First-principles data

Compound, Space group, Case, observed, Method, Remark, Result
orthorhombic Ge₂N₂O, Cmc2₁, -2% (010) biaxial strain, -, revPBE+D3(BJ), -, conduction-band effective mass 0.34 m₀
orthorhombic Zr₄CN₃, Cmmm, +1% [001] uniaxial strain, -, DFT-PBE, -, density of electronic states g(E) within roughly 0.2 eV on either side of the Fermi level 0.293 states/eV per atom; E_strain 1.352 meV/atom; uniaxial tensile stress (negative in compression) 3.638 GPa
orthorhombic NiPtSi₂, Pmc2₁, +1.2% [010] uniaxial strain, -, DFT-PBEsol, -, density of electronic states g(E) within roughly 0.2 eV on either side of the Fermi level 0.261 states/eV per atom; E_strain 1.193 meV/atom; uniaxial tensile stress (negative in compression) 2.253 GPa
orthorhombic TaAu₃S₂Te₂, Cmm2, -, -, HSE06@PBE, -, calculated band gap 1.41 eV
schuetteite (Hg₃SO₆), P3₁21, +2.4% (0001) biaxial strain, -, PET-OMat-S+D3(BJ) (machine-learned potential), -, E_strain 7.878 meV/atom; average in-plane stress (tensile positive) 3.301 GPa
BiSb, P63mc, -, -, DFT-PBE, -, Fermi-surface average of vF 3.481 10⁵ m/s
SrSiS2F2, Pmn21, -, -, HSE06@PBE, -, calculated band gap 3.52 eV
bismuth-IV, Cmce, -, Bi (R-3m): volume 35.39 Å³/atom (diffraction), DFT-PBE, -, average volume per atom 32.6 Å^3/atom
trigonal Al₃N₂P, P3m1, -, -, DFT-PBEsol, -, average volume per atom 13.2 Å^3/atom
orthorhombic Zr₂PbSrS₆, Pmm2, -, -, PET-MAD-S 1.6 (machine-learned potential), without LO-TO splitting, top zone-centre optical mode 412 cm⁻¹
MoIrO6, P4/mmm, at 5 GPa, -, DFT-PBE, -, DOS at the Fermi level 0.348 states/eV per atom
half-Heusler ScPdSb, F-43m, +0.75% biaxial strain in the (110) plane, -, DFT-PBEsol, -, density 7.219 g/cm³; average nearest-neighbour interatomic distance 2.724 Å; distance from scandium to the closest atom in its first coordination shell 2.723 Å; distance from Sc to its farthest first-shell neighbor 2.742 Å; strain along the (110) plane normal -0.609 %
CsAsF6, R-3, -, -, DFT (LDA), -, "minimum optical phonon frequency ω_min at the Γ point (imaginary modes negative) 86.31 cm⁻¹; orientationally averaged electronic relative permittivity εr,∞ 2.243; mean long-wavelength refractive index 1.498; birefringence (ne − no) 0.010"
monoclinic AlNiCo, Cm, -2% (001) biaxial strain, -, DFT (LDA), -, magnetic moment 0.09 Bohr magnetons per atom
cubic perovskite lead metastannate, -, -, "PbSnO3 (Fd-3m): band gap 2.8 eV (powder, UV-vis diffuse reflectance)", DFT-PBEsol, -, calculated band gap 1.48 eV
Hf2NbN3, P-3m1, +3% uniaxial strain along [0001], -, DFT-PBEsol, -, average volume per atom 11.2 Å^3/atom
cubic iron (Fe), Fm3̄m, -, volume 11.58 Å³/atom (diffraction), DFT-PBEsol, doubtful, average volume per atom 10.0 Å^3/atom
cubic silver iodide (AgI), Fm3̄m, -, AgI (P63mc): band gap 2.8 eV, GW (G0W0@PBE), -, calculated band gap 1.61 eV
monoclinic Fe₂CdSr₃O₆, C2/m, -0.8% (100) biaxial strain, -, DFT-PBE, -, unit cell dimension a 9.089 Å; b lattice parameter 5.745 Å; cell parameter along the c axis 6.707 Å; density 5.602 g/cm³; average nearest-neighbour interatomic distance 2.125 Å; distance from strontium to the closest atom in its first coordination shell 2.643 Å
trigonal Rb₃BrI₂, P3̄m1, -, -, DFT-PBE, -, minimum optical phonon frequency ω_min at the Γ point (imaginary modes negative) 35.32 cm⁻¹
WSiO4, F-43m, -, -, DFT-PBEsol, -, density 3.435 g/cm³; average nearest-neighbour interatomic distance 1.667 Å; unit cell dimension a 8.111 Å; average W-site bond length (4 nearest neighbors) 1.890 Å
Hf2SeTe3, P3m1, on the lattice of W2SeTe3, -, LAK, -, calculated band gap 0.00 eV
Ta4MoWCo2, P4/mmm, +0.75% biaxial strain in the (110) plane, -, CHGNet 0.3.0 (machine-learned potential), -, average volume per atom 16.0 Å^3/atom
hexagonal CrWTe₄, P6̄m2, -1.2% (0001) biaxial strain, -, rev-vdW-DF2, -, average in-plane stress (tensile positive) -1.361 GPa